First-principles data

Formula  Space group  System  experiment  Method  Mean atomic volume [Å³ per atom]
MgZn3S2Te2  P3m1  -  -  PET-OMAD-S (machine-learned potential)  24.4
body-centered cubic tungsten  -  -  volume = 15.85 Å³/atom (diffraction)  DFT (PBEsol)  15.7
Sr2Tl2NP  Pmmm  at 1 GPa  -  DFT (PBEsol)  26.5
DyPtBi  F-43m  +2.4% biaxial strain in the (001) plane  -  MACE-MPA-0 (machine-learned potential)  26.0
FeNiBi2  Cmmm  -2.4% uniaxial strain along [100]  -  MACE-MPA-0 (machine-learned potential)  20.4
PdHfO3  R-3  +2% uniaxial strain along [0001]  -  PET-OMAD-S (machine-learned potential)  12.3
ZnGeN2  Ima2  at 20 GPa  ZnGeN2 (Pna21) at ambient pressure: volume = 11.40 Å³/atom (diffraction)  PET-OMat-S (machine-learned potential)  10.2
In4PO4I  C2/m  -  -  DFT (r2SCAN)  18.9
fcc Ca  Fm-3m  -  volume = 43.34 Å³/atom (diffraction)  RPBE  42.4
Zr5Al2C3  R-3m  -1.5% uniaxial strain along [11-20]  -  DFT (r2SCAN)  16.4
Cu2Cd2N  P4/mmm  at 3 GPa  -  DFT (PBE)  15.5
Pd2Ni3  C2/m  spins alternating (010) planes  -  DFT (r2SCAN)  12.6